Benchmark for 6H-perovskite Ba3CaSb2O9

Volume. Calculations give 15.55 Å³/atom with r²SCAN. Experiment gives 15.42 Å³/atom (298 K, diffraction).